DFT results

* In2Ga2P3Sb (space group R3m): DFT (r2SCAN) heat of formation -0.33 eV/atom
* MgCd2Cl6 (space group C2/m): TASK electron effective mass 0.63 mₑ
* K2HSCl (space group P21/m): DFT (r2SCAN) mean Cl-site bond distance (CN = 9) 3.264 Å
* Hf2TiN2 (space group R3m): DFT-PBEsol (remark: without LO-TO splitting) maximum zone-center phonon frequency (no LO-TO splitting) 564 cm⁻¹
* In4AlAs5 (space group R3m): hybrid DFT (HSE06) calculated E_gap 0.71 eV
* AgAu (space group Pmma): DFT (r2SCAN) transverse elastic wave velocity in the polycrystal 1.448 km/s, Debye temperature from elastic wave velocities 187.8 K
* D1a WNi4: DFT-PBEsol lowest q = 0 optical phonon frequency ν_opt (minus sign if imaginary) 182.2 cm⁻¹
* MgZn2O3 (space group P3m1), biaxially strained by +3% in the (0001) plane: PBEsol on HSE06 bands with spin–orbit coupling isotropically averaged electron mobility μ_e at 300 K 277.5 cm²/(V s), mean mobility of electrons parallel to the strained plane at T = 300 K 286.8 cm²/(V s), out-of-plane electron mobility at 300 K under in-plane strain 258.9 cm²/(V s)
* HgZn3TeS3 (space group Cm): Stillinger-Weber (force field) V/N 23.4 A^3/atom
* Cd3ZnTe4 (space group Amm2), uniaxially strained by +1.5% along [100]: hybrid DFT (HSE06) V/N 33.9 A^3/atom
* ScPtF6 (space group P-1): DFT (r2SCAN) heat of formation -2.70 eV/atom
* hexagonal-diamond Ge (space group P63/mmc), uniaxially strained by +2% along [1-100]: DFT-PBEsol V/N 23.3 A^3/atom; vs measured: unstrained Ge (Fd-3m): volume 22.64 Å³/atom (298 K, diffraction)